Ca$_3$YLu$_2$Co$_6$ in Cmmm, orthorhombic by PET-OMat-S (machine-learned potential) -> lowest optical phonon at the zone centre (negative if imaginary) 66.52 cm⁻¹
tetragonal YNbO$_4$, +0.8% equibiaxial strain in (001) by AM05 -> calculated band gap 3.76 eV [experiment: unstrained YNbO4 (C2/c): band gap 4.4 eV (transmittance)]
CuNiGe3O8 in Cm, -2.25% biaxial strain in the (100) plane by vdW-DF-C09 -> largest spin moment on one atom 1.542 μB
Cs$_2$CaH$_2$F$_2$ in I4/mmm, tetragonal, at p = 4 GPa by HSE -> calculated band gap 4.58 eV
In$_2$GaNSb$_2$ in P3m1, trigonal, +1.5% equibiaxial strain in (11-20) by LDA -> volume 25.5 Å³/atom
BaCu$_2$GaGe in I-4m2, tetragonal by GGA-PBEsol -> bulk modulus 60 GPa
CaMg$_2$H$_6$ in P4/mmm, tetragonal by HSE -> formation energy -0.35 eV/atom
Mo$_2$AsP in Pmn2$_1$, orthorhombic by HSE -> volume 15.0 Å³/atom
Au$_2$ScF$_5$ in Immm, orthorhombic, at p = 6 GPa by TASK -> calculated band gap 0.83 eV
CdSiGeO5 in C2/c by HSE -> calculated band gap 3.87 eV
Ti$_4$RhCu$_3$ in P4mm, tetragonal by vdW-DF-cx (remark: doubtful: it includes the strain energy of another functional's geometry) -> formation energy -0.26 eV/atom
PtPd2In3 in P4/mmm by r2SCAN+SOC -> density of states within about 0.2 eV of the Fermi level 0.337 states/eV per atom